* tetragonal Cu2V3 (space group I4/mmm), external pressure of 3 GPa: DFT (r2SCAN) a 2.996 angstrom, c lattice constant 13.77 angstrom, mass density 7.526 g/cm^3, mean nearest-neighbour (NN) spacing 2.504 angstrom, shortest V–neighbor distance in the first coordination shell 2.529 angstrom, maximum distance from V to its first-shell neighbors 2.996 angstrom
* triclinic Br4GaHg (space group P-1): r2SCAN+D3(BJ) a 6.690 angstrom, b lattice parameter 6.773 angstrom, c lattice constant 9.792 angstrom, mass density 5.214 g/cm^3, mean nearest-neighbour (NN) spacing 2.378 angstrom, shortest Hg–neighbor distance in the first coordination shell 2.578 angstrom
* orthorhombic CdPd2Pt (space group Cmmm): DFT (r2SCAN) a 5.761 angstrom, b lattice parameter 5.780 angstrom, c lattice constant 3.825 angstrom, mass density 13.57 g/cm^3, mean nearest-neighbour (NN) spacing 2.796 angstrom, mean Cd–neighbor distance (12 nearest neighbors) 2.826 angstrom
* trigonal F6LiRbZn (space group P312), uniaxial strain ε = -0.75% along [0001]: DFT (r2SCAN) a 5.139 angstrom, c lattice constant 6.048 angstrom, mass density 3.263 g/cm^3, mean nearest-neighbour (NN) spacing 1.994 angstrom, shortest Zn–neighbor distance in the first coordination shell 1.885 angstrom, maximum distance from Zn to its first-shell neighbors 1.885 angstrom
* tetragonal BaFNiP (space group P4/nmm), +1.6% biaxial strain parallel to (001): DFT (r2SCAN) a 4.131 angstrom, c lattice constant 8.913 angstrom, mass density 5.371 g/cm^3, mean nearest-neighbour (NN) spacing 2.444 angstrom, shortest P–neighbor distance in the first coordination shell 2.270 angstrom, maximum distance from P to its first-shell neighbors 2.270 angstrom
* monoclinic GeO7Sc2Sn (space group Cm): DFT (r2SCAN) a 6.559 angstrom, b lattice parameter 8.836 angstrom, c lattice constant 5.178 angstrom, mass density 4.449 g/cm^3, mean nearest-neighbour (NN) spacing 1.873 angstrom, angle β between the conventional lattice vectors a and c 102.0 degrees
* rhombohedral C6HfSi5 (space group R3), -3% biaxial strain parallel to (0001): DFT (r2SCAN) a 5.364 angstrom, c lattice constant 15.41 angstrom, mass density 5.073 g/cm^3, mean nearest-neighbour (NN) spacing 1.873 angstrom, shortest Si–neighbor distance in the first coordination shell 1.823 angstrom, maximum distance from Si to its first-shell neighbors 1.980 angstrom
* rhombohedral Cu2PdSn4 (space group R-3m): DFT (r2SCAN) a 4.277 angstrom, c lattice constant 27.03 angstrom, mass density 8.242 g/cm^3, mean nearest-neighbour (NN) spacing 2.675 angstrom
* monoclinic AgAu2In2Ni (space group C2): DFT (r2SCAN) a 8.992 angstrom, b lattice parameter 5.321 angstrom, c lattice constant 5.323 angstrom, mass density 11.95 g/cm^3, mean nearest-neighbour (NN) spacing 2.644 angstrom, angle β between the conventional lattice vectors a and c 120.5 degrees
* tetragonal BiO2Y2 (space group I4/mmm): DFT (PBEsol) a 3.837 angstrom, c lattice constant 13.35 angstrom, mass density 7.077 g/cm^3, mean nearest-neighbour (NN) spacing 2.471 angstrom; vs measured: a = 3.872, c = 13.235 Å (ThCr2Si2 type, polycrystal, nominal O content x = 1.4, reductive, powder XRD Rietveld)
* tetragonal AlLuOY2 (space group P4/mmm), external pressure of 15 GPa: DFT (r2SCAN) a 4.531 angstrom, c lattice constant 4.388 angstrom, mass density 7.296 g/cm^3, mean nearest-neighbour (NN) spacing 2.414 angstrom
* 1T-niobium diselenide: rVV10 a 3.525 angstrom, c lattice constant 6.326 angstrom, mass density 6.120 g/cm^3, mean nearest-neighbour (NN) spacing 2.641 angstrom, shortest Se–neighbor distance in the first coordination shell 2.641 angstrom, maximum distance from Se to its first-shell neighbors 2.641 angstrom; vs measured: a = 3.53, c = 6.29 Å (1T); NbSe2 (2H, P63/mmc): density 6.3 g/cm³
* cubic InPd (space group Pm-3m): DFT (r2SCAN) a 3.267 angstrom, mass density 10.54 g/cm^3, mean nearest-neighbour (NN) spacing 2.829 angstrom, shortest Pd–neighbor distance in the first coordination shell 2.829 angstrom, maximum distance from Pd to its first-shell neighbors 2.829 angstrom; vs measured: a = 3.22 Å (CsCl type)
* monoclinic As3PSi2Zn2 (space group C2): DFT (r2SCAN) a 12.11 angstrom, b lattice parameter 5.557 angstrom, c lattice constant 5.537 angstrom, mass density 4.421 g/cm^3, mean nearest-neighbour (NN) spacing 2.328 angstrom, angle β between the conventional lattice vectors a and c 116.9 degrees
* orthorhombic BaBi2CaZn (space group Cmc21), +1% biaxial strain parallel to (001): DFT (r2SCAN) a 4.818 angstrom, b lattice parameter 18.79 angstrom, c lattice constant 7.475 angstrom, mass density 6.487 g/cm^3, mean nearest-neighbour (NN) spacing 3.083 angstrom, shortest Ca–neighbor distance in the first coordination shell 3.241 angstrom
* CaAg2S2 (space group P-3m1): DFT (r2SCAN) a 4.175 angstrom, c lattice constant 6.863 angstrom, mass density 5.128 g/cm^3, mean nearest-neighbour (NN) spacing 2.683 angstrom, mean Ca–neighbor distance (6 nearest neighbors) 2.861 angstrom
* rhombohedral F6HgLi2Mg (space group R3): DFT (r2SCAN) a 5.228 angstrom, c lattice constant 14.03 angstrom, mass density 5.290 g/cm^3, mean nearest-neighbour (NN) spacing 1.964 angstrom, shortest Hg–neighbor distance in the first coordination shell 2.227 angstrom, maximum distance from Hg to its first-shell neighbors 2.411 angstrom
* rhombohedral F6PbZn (space group R-3): DFT (r2SCAN) (remark: doubtful: two programs disagree under PBEsol) a 5.172 angstrom; vs measured: a = 5.21, c = 14.15 Å (diffraction)
* BaLaTe2 (space group P4/mmm): DFT (r2SCAN) a 4.769 angstrom, c lattice constant 6.741 angstrom, mass density 5.756 g/cm^3, mean nearest-neighbour (NN) spacing 3.371 angstrom
* cubic AgF6Te (space group Fm-3m): DFT (r2SCAN) a 8.599 angstrom, mass density 3.650 g/cm^3, mean nearest-neighbour (NN) spacing 2.028 angstrom
* orthorhombic BaF6Pb2 (space group Immm), external pressure of 10 GPa: DFT (r2SCAN) a 4.112 angstrom, b lattice parameter 5.802 angstrom, c lattice constant 12.25 angstrom, mass density 7.564 g/cm^3, mean nearest-neighbour (NN) spacing 2.482 angstrom, shortest Pb–neighbor distance in the first coordination shell 2.470 angstrom
* monoclinic Ga3P2Sb (space group Cm): DFT (r2SCAN) a 17.49 angstrom, b lattice parameter 4.016 angstrom, c lattice constant 8.050 angstrom, mass density 4.745 g/cm^3, mean nearest-neighbour (NN) spacing 2.405 angstrom, angle β between the conventional lattice vectors a and c 103.4 degrees
* Sc5SbBi4 (space group Immm): DFT (r2SCAN) a 4.229 angstrom, b lattice parameter 5.984 angstrom, c lattice constant 21.18 angstrom, mass density 7.327 g/cm^3, mean nearest-neighbour (NN) spacing 2.980 angstrom
* ZrMnFeP2 (space group F222): DFT (r2SCAN) a 5.339 angstrom, b lattice parameter 5.341 angstrom, c lattice constant 9.025 angstrom, mass density 6.812 g/cm^3, mean nearest-neighbour (NN) spacing 2.325 angstrom, mean Zr–neighbor distance (16 nearest neighbors) 2.929 angstrom